[PBE+D3(BJ)] tin dioxide (P6₃mc, #186), under biaxial strain of +4.5% in the (0001) plane, other dimensions fixed: energy relative to the unstrained cell = 56.13 meV/atom, mean in-plane stress, positive in tension = 14.00 GPa
[WC] magnesium tin nitride (P3m1, #156) (remark: without LO-TO splitting): highest zone-center phonon frequency = 660 cm⁻¹
[DFT (PBEsol)] WSeTe (P6₃mc, #186), -1.5% (0001) biaxial strain: calculated band gap = 0.67 eV
[DFT (PBE)] Ni₂InSb (P2₁, #4), at a pressure of 16 GPa: density of states within about 0.2 eV of the Fermi level = 0.414 states/eV per atom
[MACE-MPA-0 (machine-learned potential)] SrSc₂TiO₆ (Pmc2₁, #26): lowest optical phonon at the zone centre (negative if imaginary) = -132.7 cm⁻¹
[r2SCAN meta-GGA] Ca₃Al (Fm3̄m, #225): density = 1.954 g/cm³, mean distance to the nearest neighbour = 3.438 Å, lattice constant a = 7.939 Å, mean distance from the Al site to its 8 nearest neighbours = 3.438 Å [measured: Ca3Al (amorphous): density = 1.8 g/cm³]
[r2SCAN+rVV10] PtSiCSn (R3m, #160), at a pressure of 16 GPa: lowest optical phonon at the zone centre (negative if imaginary) = 97.04 cm⁻¹
[MACE-MPA-0 (machine-learned potential)] Ni4Ag3In3 (P2/m), +0.75% biaxial strain in the (100) plane: energy relative to the unstrained cell = 1.011 meV/atom, mean in-plane stress, positive in tension = 1.227 GPa
[DFT (PBE)] MnZn₃ (Pm3̄m, #221) (remark: not the ground state): net magnetic moment = 0.66 μB per atom
[r2SCAN meta-GGA] SrTiO3 (P63/mmc): volume = 12.3 Å³ per atom [measured: SrTiO3 (Pm-3m): volume = 11.91 Å³/atom (diffraction)]
[DFT (PBEsol)] Pr₂CdTiO₆ (Fm3̄m, #225) (remark: doubtful): net magnetic moment = 0.40 μB per atom
[HSE06@PBE] wurtzite Si₀.₅Ge₀.₅ (P6₃mc, #186), +2% [11̄00] uniaxial strain, lateral dimensions fixed: calculated band gap = 0.73 eV [measured: Si0.5Ge0.5 (alloy, amorphous): optical gap = 1.43 eV (film, hydrogenated a-Si,Ge:H, about 50 at.% Ge, magnetron sputtered, Tauc plot)]
[PBE0@PBE] GeSi₅ (I4̄m2, #119), at a pressure of 2 GPa: calculated band gap = 1.65 eV
[RPBE] tetragonal zirconia: calculated smallest direct gap = 4.109 eV [measured: ZrO2 (tetragonal, P42/nmc): smallest direct gap = 5.87 eV (film, nanostructure, 5 nm layers in Al2O3 nanolaminate, Al2O3 absorption subtracted, optical transmission and reflection)]
[MACE-MPA-0 (machine-learned potential)] ordered AlP₀.₅As₀.₅ (P3m1, #156), +3% (0001) biaxial strain (remark: without LO-TO splitting): highest zone-center phonon frequency = 369 cm⁻¹
[PET-OMat-S (machine-learned potential)] TiW₂CN₂ (Amm2, #38): bulk modulus = 319 GPa